Simulation summary

Fe4PtPd in F-43m by r²SCAN+rVV10 → formation energy -0.11 eV per atom
Cu2InGa4 in C2/m by PET-MAD-S 1.6 (machine-learned potential) → formation energy 0.06 eV per atom
Cd6SSeTe4 in Cm by MACE-MPA-0 (machine-learned potential) → formation energy -0.44 eV per atom
MnRhNiAl in Pmmm by PET-OMat-S (machine-learned potential) → formation energy -0.52 eV per atom
TlMgSbBr6 in P-31c by WC (remark: doubtful: it includes the strain energy of another functional's geometry) → formation energy -1.07 eV per atom
Ta3Tl2S6 in R32 by PBEsol → formation energy -1.05 eV per atom
Ni2RuAl4 in R3m by r²SCAN+rVV10 → formation energy -0.19 eV per atom
Mg3Zr4Al in P4/mmm by MS-B86bl → formation energy -0.01 eV per atom
Ni7Ge4 in Imm2 by BEEF-vdW (remark: doubtful: it includes the strain energy of another functional's geometry) → formation energy -0.25 eV per atom
TiTaIrRu5 in Pmm2 by HSE06 → formation energy -0.35 eV per atom
UIrSb in F-43m by MACE-MPA-0 (machine-learned potential) → formation energy -0.45 eV per atom
Sc6Ag2Ga3Sn in I4mm by MACE-MPA-0 (machine-learned potential) → formation energy -0.49 eV per atom
Ta12Os3Ru in I4/mmm by PBEsol → formation energy -0.26 eV per atom
Cs2RbTl3I6 in C2/m by vdW-DF-C09 (remark: doubtful: it includes the strain energy of another functional's geometry) → formation energy -1.48 eV per atom
Sr4Hg3Ga in Pmm2 by rVV10 (remark: doubtful: it includes the strain energy of another functional's geometry) → formation energy -0.47 eV per atom
TiS2 in P63/mmc by LDA (remark: doubtful: it includes the strain energy of another functional's geometry) → formation energy -1.31 eV per atom [observed: TiS2 (P-3m1): formation enthalpy = -426.9 kJ/mol (powder, combustion calorimetry)]
CrRu5Si4 in P4/mmm by PBEsol (remark: not the ground state) → formation energy -0.55 eV per atom
Cu4Ge in P4/nbm by HSE06 → formation energy 0.14 eV per atom
PbCd2Te3 in P3m1 by r²SCAN → formation energy -0.45 eV per atom
Ta3VS6Se2 in P3m1 by r²SCAN (remark: doubtful: it includes the strain energy of another functional's geometry) → formation energy -1.10 eV per atom
ZrSnPtS6 in P3m1 by rev-vdW-DF2 → formation energy -0.89 eV per atom
Pt5Ag4 in I4/mmm by PET-OMat-S (machine-learned potential) → formation energy 0.02 eV per atom
AgScS2O8 in C2/m by PBEsol → formation energy -1.78 eV per atom
Au4Ag3 in Immm by optB88-vdW (remark: doubtful: it includes the strain energy of another functional's geometry) → formation energy -0.04 eV per atom